Calculated properties

formula & symmetry & method & result & lab value \\
\hline
NaPaXe2Br6 & Fm-3m & r2SCAN+rVV10 & B$_{0}$ 13 GPa & - \\
Zr-Be compound ZrBe$_{5}$ & P6/mmm, #191 & r2SCAN+rVV10, from the optical spectrum & intraband plasma frequency 3.59 eV & - \\
CaY$_{2}$Se$_{4}$ (calcium yttrium selenide) & P2/m, #10 & r2SCAN+rVV10 & ρ$_{calc}$ 4.53 g/cm3; energy relative to competing phases 17 meV per atom; energy of cohesion 5.32 eV atom⁻¹ & CaY2Se4 (Yb3Se4 type): density = 4.47 g/cm³ (X-ray) \\
NdP (neodymium phosphide) & Fm$\bar{3}$m, #225 & GGA-PBEsol & PBEsol (∂P/∂T)_V at 300 K 2.23 MPa/K & - \\
PbSn2S3 & I4/mmm & r2SCAN+rVV10 & E$_{form}$ -0.51 eV atom⁻¹ & - \\
β-Li$_{2}$TiO$_{3}$ & - & r2SCAN+rVV10 & E$_{form}$ -2.91 eV atom⁻¹ & formation enthalpy = -1670 kJ/mol \\
K$_{2}$Li$_{3}$Sb (potassium lithium antimonide) & P3m1, #156 & r²SCAN & largest site-resolved magnetic moment 0.05 Bohr magnetons; μ$_{0M}$ 0.01 T; absolute value of the spin polarization at E$_{F}$ 16 %; magnetic energy difference ΔE = E$_{other}$ − E$_{FM}$ (lowest-energy other order) 27.7 meV per magnetic atom & - \\
PdTlSb & P213 & r²SCAN & ρ$_{calc}$ 9.66 g/cm3; energy relative to competing phases 128 meV per atom; energy of cohesion 3.07 eV atom⁻¹; N(E$_{F}$) 0.67 per eV per atom & - \\
CaNi$_{2}$Ge$_{2}$ (calcium nickel germanide) & I4/mmm, #139 & GGA-PBEsol & ρ$_{calc}$ 6.26 g/cm3; N(E$_{F}$) 0.60 per eV per atom & - \\
Ba$_{2}$MnCd$_{3}$As$_{4}$ (barium manganese cadmium arsenide) & P2$_{1}$/m, #11 & r2SCAN+rVV10 & hole effective mass in the lightest direction 0.31 m_0; hole effective mass in the heaviest direction 0.97 m_0; m*$_{DOS}$,h 0.64 m_0; vertical energy spacing from the valence band edge to the next band below 0.03 eV; minimum splitting between the top two valence bands near the VBM 0.00 eV; abs(E$_{v}$↑ − E$_{v}$↓) 0.00 eV & - \\
AgAlCl$_{4}$ (silver aluminum chloride) & I$\bar{4}$2m, #121 & r2SCAN+rVV10 & calculated E$_{g}$^dir 4.14 eV & - \\
Cs$_{2}$K$_{2}$TiO$_{4}$ (cesium potassium titanium oxide) & I$\bar{4}$2m, #121 & r2SCAN+rVV10 & calculated electronic band gap 3.25 eV & - \\
ordered In$_{0.25}$Al$_{0.75}$Sb & I$\bar{4}$2m, #121 & r2SCAN+rVV10 & net spin moment 0.00 μB/atom & - \\
Sr3Mg5BeN6 & Cmc21 & r2SCAN+rVV10 & net spin moment 0.00 μB/atom & - \\
Ca-Mg-Ni compound CaMg$_{2}$Ni$_{2}$ & I4/mmm, #139 & r²SCAN & E$_{form}$ -0.04 eV atom⁻¹ & - \\
In2VO5 & Pnma & r²SCAN & cell volume per atom 11.7 Å³/atom & volume = 11.62 Å³/atom (diffraction) \\